{"formula": "YScAuAg", "sg": "P4mm, no. 99", "xc": "r²SCAN", "remark": "doubtful", "ρ_ab (phonon-limited, 300 K) [μΩ-cm]": 25.64}
{"formula": "AgCuAl6", "sg": "P4/mmm", "xc": "PET-MAD-S 1.6 (machine-learned potential)", "bulk modulus B_0 [GPa]": 97}
{"formula": "NbCo4Al", "sg": "F-43m", "case": "+0.75% uniaxial strain along [001]", "xc": "SG4", "D(E) averaged from about 0.2 eV below to about 0.2 eV above E_F [states/eV per atom]": 1.229, "strain energy per atom [meV per atom]": 0.421, "uniaxial stress σ (positive in tension) [GPa]": 1.627}
{"formula": "MgCd3S2Se2", "sg": "R3m, no. 160", "xc": "GGA-PBEsol", "remark": "doubtful", "mean high-frequency relative permittivity": 6.407, "long-wavelength index of refraction (isotropic average)": 2.531}
{"formula": "H2GaCl5", "sg": "P1", "xc": "r²SCAN+D3(BJ)", "m_e* [m₀]": 0.86}
{"formula": "BaAs2", "sg": "P21/m, no. 11", "xc": "GGA-PBEsol", "Debye characteristic temperature from elastic data [K]": 195.6}
{"formula": "HfTi4S10", "sg": "C2/m", "case": "-1.6% biaxial strain in the (001) plane", "xc": "rVV10", "remark": "without LO-TO splitting", "top zone-centre optical mode [cm^-1]": 356}
{"formula": "zinc-blende ZnS", "sg": "F-43m, no. 216", "case": "+0.8% biaxial strain in the (110) plane", "xc": "r²SCAN", "remark": "without LO-TO splitting", "top zone-centre optical mode [cm^-1]": 269, "measured": "unstrained ZnS (F-43m): highest zone-centre phonon = 277 cm⁻¹ (Raman scattering at room temperature)"}
{"formula": "Sn3TaC", "sg": "Pm-3m", "xc": "HISS", "Hill-averaged Poisson ratio": 0.409, "polycrystalline longitudinal sound velocity [km/s]": 3.805, "transverse wave speed c_T in a polycrystalline solid [km/s]": 1.492, "Debye characteristic temperature from elastic data [K]": 187.8}
{"formula": "Lu4SiGe3O14", "sg": "R-3m, no. 166", "xc": "GGA-PBEsol", "Debye characteristic temperature from elastic data [K]": 590.1}
{"formula": "Sn2SiGe5", "sg": "Cm, no. 8", "xc": "r²SCAN", "formation energy per atom [eV per atom]": 0.09}
{"formula": "VPd3", "sg": "Pm-3m, no. 221", "xc": "MEAM (force field)", "remark": "not the ground state", "lowest zone-center optical phonon frequency (negative if imaginary) [cm^-1]": 143.4}
{"formula": "RbTlCuAuI4", "sg": "C2", "xc": "GGA-PBEsol", "lowest zone-center optical phonon frequency (negative if imaginary) [cm^-1]": 19.53}
{"formula": "Co3MoN4", "sg": "Pmn21", "xc": "GGA-PBEsol", "formation energy per atom [eV per atom]": -0.10}
{"formula": "L12 Fe3Pt", "sg": "Pm-3m", "case": "-2.4% biaxial strain in the (110) plane", "xc": "r²SCAN+SOC", "net spin moment [μB per atom]": 2.32, "measured": "unstrained Fe0.75Pt0.25 (Pm-3m): saturation moment per atom = 2.15 μB"}
{"formula": "MgZnGeSe4", "sg": "I-4, no. 82", "xc": "WC", "m_e* [m₀]": 0.21}